DFT results

We ran r2SCAN on a (0 0 1) slab of Ni9SnSr2 in Cmmm, #65 and found that its surface formation energy is 1.5 J/m².

We ran r2SCAN on HfN2Ti in P4/mmm, #123 (remark: 99% if the elements aren't told apart) and found that its Wulff area fraction of the main facet family is 67 %.

When a (1 0 1) slab of Ge11N16Sn in Pm, #6 is calculated with r2SCAN (remark: may be polar), the surface formation energy is 1.7 J/m².

We ran r2SCAN on Fe2Co2In in R-3m and found that its shear modulus of elasticity is 75 GPa and its E is 194 GPa.

We ran PBEsol on a (0 0 1) slab of Pd9Sb2Zn in P4/mmm, #123 and found that its surface formation energy is 1.6 J/m².

When Nb3SbTe3 in P21/m, #11 is calculated with r2SCAN+rVV10, the surface energy for the energetically favored orientation and termination is 0.44 J/m² and the WF of the most easily formed facet in its most stable termination is 4.87 eV.

We ran r2SCAN on GaMnSi in I4mm, #107 and found that its E_f is -0.1 eV/atom.

When the (51-2) surface of CuGa2AsSe2 in Cm is calculated with r2SCAN+rVV10, the ionization potential (semilocal DFT) is 4.91 eV and the electron affinity χ from a semilocal functional is 4.31 eV.

We ran r2SCANh on Bi16LuO48Sc15 in R3, #146 and found that its volume is 14 Å³ per atom.

When delafossite CuGaO2 in R-3m, #166 is calculated with r2SCAN+rVV10, the K_0 is 179 GPa. In the lab, it shows a bulk modulus of 202 GPa (delafossite, powder).

When Zr2S in Pnnm is calculated with r2SCAN, the K_0 is 136 GPa.

We ran r2SCAN on pseudobrookite-type Ga2O5Ti and found that its volume is 11 Å³ per atom.

When HfNb7O32Si8 in I-42m, #121 is calculated with r2SCAN (remark: the magnetic order is undecided), the net magnetic moment μ is 0.0 μB per atom.

When Li3SbS4 in Pmn21 is calculated with HSE06, the calculated smallest direct band-gap energy E_g,dir is 3.41 eV and the calculated SOC-corrected band gap is 3.31 eV.

We ran the study of a defect (r2SCAN, against HSE06's band edges) on a silicon interstitial (Si(i)) in Lu2Mo4O15 in P21/c, #14 and found that its energy of formation of the defect with the Fermi energy at the gap centre, in the growth limit that favours it is 2.89 eV and its interstitial formation energy at mid-gap (elemental reference) is -3.02 eV.

We ran HSE06+D3 on Bi2STe2 in R-3m, #166 and found that its calculated smallest direct band-gap energy E_g,dir is 0.44 eV, its calculated SOC-corrected band gap is 0.42 eV, its density is 7.94 g cm⁻³ and its decomposition energy (negative if stable) is -6 meV atom⁻¹. When it is measured, the band gap is 0.22 eV (polycrystal, from the Seebeck coefficient against temperature) and the density is 7.3 g/cm³ (tetradymite, natural mineral).